First-principles data

Calculations on Ho2InTe in Cmcm with r2SCAN+rVV10 (remark: 4f moments left out) yield a magnetization M of 0.00 μB/atom.
When Ge3Mn5 (P63/mcm) is measured, the saturation moment per atom is 1.56 μB (Mn5Si3 type). Calculations on Ge₃Mn₅ in P6₃/mcm with r2SCAN+rVV10 yield a magnetization M of 1.89 μB/atom.
With hybrid DFT (HSE06), we obtain for chalcopyrite cadmium silicon phosphide a magnetization M of 0.00 μB/atom.
Calculations on half-Heusler magnesium silver antimonide with DFT (r2SCAN) yield a magnetization M of 0.00 μB/atom.
Calculations on ordered Sr₀.₅Ca₀.₅O₂ in C2 with r2SCANh yield a magnetization M of 0.00 μB/atom.
Calculations on spinel magnesium indium oxide with r2SCAN+rVV10 yield a magnetization M of 0.00 μB/atom.
Calculations on InMg₁₆Sr₂ in Cm with DFT (r2SCAN) yield a magnetization M of 0.00 μB/atom.
Calculations on AgCr₂O₈Y in I4̄m2 with DFT (r2SCAN) yield a magnetization M of 0.00 μB/atom.
With DFT (r2SCAN), we obtain for Ba3Ni2O6 in I4/mmm (remark: the magnetic order is undecided) a magnetization M of 0.00 μB/atom.
Calculations on Y2Pt3Ga5 in Cmc21 with DFT (r2SCAN) yield a magnetization M of 0.00 μB/atom.
Calculations on CdLaPt in Cmcm with DFT (r2SCAN) yield a magnetization M of 0.00 μB/atom.
Calculations on MgMnO₆Zr₂ in R3 with DFT (r2SCAN) yield a magnetization M of 0.00 μB/atom.
With DFT (r2SCAN), we obtain for SmCo2Ge2 in I4/mmm (remark: 4f moments left out) a magnetization M of 0.00 μB/atom.
In the lab, B2CoFe4Si (alloy, tetragonal Cr5B3 type, I4/mcm) shows a saturation moment per atom of 0.905 μB (5 K, SQUID magnetometry). With DFT (r2SCAN), we obtain for B₂CoFe₄Si in I4/mcm a magnetization M of 1.27 μB/atom.
Calculations on GaPSZn in R3m with optB86b-vdW yield a magnetization M of 0.00 μB/atom.
Calculations on MgNd₂ in Cmcm with r2SCAN+rVV10 (remark: 4f moments left out) yield a magnetization M of 0.05 μB/atom.